Compound & Space group & Case & lab value & Theory & Theoretical E$_{gap}$ [eV] \\
\hline
LiCaCoH$_6$ & F-43m & +2% isotropic strain within the (110) plane & - & DFT-HSE06 & 4.5 \\
Ba3SrSn2S8 & C2 & - & - & DFT-HSE06 & 3.6 \\
D03 Mg$_3$La & - & - & band gap = 0 eV (a metal, no gap) & HSEsol & 0.0 \\
chalcopyrite ZnSiP$_2$ & - & uniaxially strained by +1.6% along [100] & unstrained ZnSiP2 (I-42d): band gap = 2.07 eV (experimental pseudodirect gap quoted from Landolt-Börnstein) & HSEsol & 1.8 \\